compound, symmetry, case, experiment, functional, remark, result
rhombohedral Ta3Fe3S8, "R-3m, #166", lattice parameters set to Ru3Fe3S8 values, -, GGA-PBEsol, doubtful, computed energy band gap 0.00 eV
trigonal CuSbPBr, "P3m1, #156", -, -, MACE-MPA-0+D3(BJ) (machine-learned potential), -, c44 13.77 GPa; Poisson's ratio (Voigt–Reuss–Hill average) 0.358
rhombohedral MnPd, "R-3m, #166", -, -, AM05, not the ground state, net magnetization 2.14 μ_B/atom
rhombohedral Li2TaNbO6, "R-3, #148", "ε_[0001] = -1.2%, uniaxial", -, SevenNet-0 (machine-learned potential), -, V/N 11.0 Å3/atom
monoclinic ordered WSe0.75Te1.25, "Pm, #6", (001) in-plane biaxial strain of +1%, -, r²SCAN+D3(BJ), -, V/N 24.4 Å3/atom
hexagonal Ge2Sb2Te5, "P-3m1, #164", (0001) in-plane biaxial strain of -2.4%, "unstrained Ge2Sb2Te5 (alloy, P-3m1): highest zone-centre phonon 173.4 cm⁻¹ (Raman scattering at 633 nm)", DFT-LDA, without LO-TO splitting, highest optical phonon frequency at Γ 180 cm^-1
Sr2TiNbO6, I4/m, -, -, r²SCAN+rVV10, doubtful: it includes the strain energy of another functional's geometry, formation energy -3.41 eV/atom
NbW2Mo, Pm, -0.75% uniaxial strain along [100], -, r²SCAN, -, maximum first-shell Mo–neighbour separation r_max 2.797 Å; average transverse strain 0.254 %
monoclinic BaSnS2, "P21/c, #14", -, -, r²SCAN, -, formation energy -1.53 eV/atom
orthorhombic MgInAlO4, "Imma, #74", +2% axial strain along [001] at fixed cross-section, -, SevenNet-0+D3(BJ) (machine-learned potential), -, strain energy 3.258 meV/atom; uniaxial stress (tension positive) 4.583 GPa
W2GeSi3, I41md, +2% uniaxial strain along [001], -, MACE-MPA-0 (machine-learned potential), -, strain energy 8.333 meV/atom; uniaxial stress (tension positive) 9.361 GPa
trigonal TiWCN, "P3, #143", at p = 10 GPa, -, PET-OMat-S (machine-learned potential), -, V/N 10.5 Å3/atom